Calculated properties

SiSSe [P3m1, trigonal], two-dimensional crystal, 2 layers thick | HSE03 (remark: doubtful) | electron affinity χ 4.77 eV
SnZnSSe [R3m, rhombohedral], two-dimensional crystal, 3 layers thick | HSE06@PBE (remark: doubtful) | electron affinity χ 3.80 eV
(0001) ilmenite-type LiNbO3 surface [R-3, rhombohedral], 14.2 Å thick film | PBE+D2 | electron affinity χ 2.68 eV [experiment: LiNbO3 (R3c): electron affinity = 1.5 eV]
BiSbSTe2 [R3m, rhombohedral], two-dimensional crystal, 2 layers thick | HSE06@PBE (remark: doubtful) | electron affinity χ 4.17 eV
(010) Ta2O5 surface [Cmmm, orthorhombic], 6.5 Å thick film | PBE | electron affinity χ 3.55 eV [experiment: Ta2O5 (phase not stated): electron affinity = 3.3 eV]
(11-20) CdZnS2 surface [R3m, rhombohedral], 11.8 Å thick film | HSE06@PBE | electron affinity χ 3.89 eV
(110) chalcopyrite MgSiN2 surface [I-42d, tetragonal], 6.5 Å thick film | LDA | electron affinity χ 3.04 eV
(11-20) Pb3CdS4 surface [R-3m, rhombohedral], 4.2 Å thick film | PBE | electron affinity χ 2.97 eV
(0001) InGaO3 surface [R-3, rhombohedral], 18.8 Å thick film | PBE | electron affinity χ 4.40 eV
(100) Hg4ZnTe5 surface [I-4m2, tetragonal], 9.3 Å thick film | PBE | electron affinity χ 4.32 eV
(11-20) Al2PAs surface [R3m, rhombohedral], 5.9 Å thick film | PBE0@PBE | electron affinity χ 4.64 eV
BiSb5Se3Te6 [Cm], sheet, 2 layers | PBE+D3(BJ) | electron affinity χ 4.39 eV
LiCl [P63mc], (11-20) surface, 5.9 Å film | r2SCAN+D4 | electron affinity χ 1.19 eV
GeSb2SeTe3 [Cm, monoclinic], two-dimensional crystal, 1-layer | LDA (remark: doubtful) | electron affinity χ 4.55 eV
(11-20) In2PAs surface [P3m1, trigonal], 4.3 Å thick film | PBE | electron affinity χ 3.52 eV
stishovite (SiO2), (100) surface, 10.6 Å thick film | RPBE | electron affinity χ 3.86 eV [experiment: SiO2 (phase not stated): electron affinity = 0.9 eV]
(010) BiSI surface [Pnma, orthorhombic], 4.2 Å thick film | r²SCAN | electron affinity χ 4.40 eV [experiment: BiSI (Pnma): electron affinity = 4.3 eV (film, nanostructure, UPS ionisation energy minus optical gap)]
(11-20) 2H-GaP surface, 11.5 Å thick film | PBEsol | electron affinity χ 3.97 eV [experiment: GaP (F-43m): electron affinity = 4 eV (300 K)]
(11-20) La2SbBi surface [R-3m, rhombohedral], 4.6 Å thick film | PBE | electron affinity χ 3.19 eV
alpha-PbO2-type GeO2 [Pbcn], (100) surface, 8.8 Å film | rSCAN | electron affinity χ 6.77 eV
(100) In3N2As surface [Imm2, orthorhombic], 3.7 Å thick film | PBEsol | electron affinity χ 3.84 eV
Sn3ZnO4 [Pmm2, orthorhombic], two-dimensional crystal, 2 layers thick | PBE0@PBE (remark: doubtful) | electron affinity χ 2.33 eV
In3Al2GaSe6, sheet | PBEsol (remark: doubtful) | electron affinity χ 4.32 eV
(110) PbSnTe2 surface [P4/mmm, tetragonal], 12.7 Å thick film | LDA | electron affinity χ 3.87 eV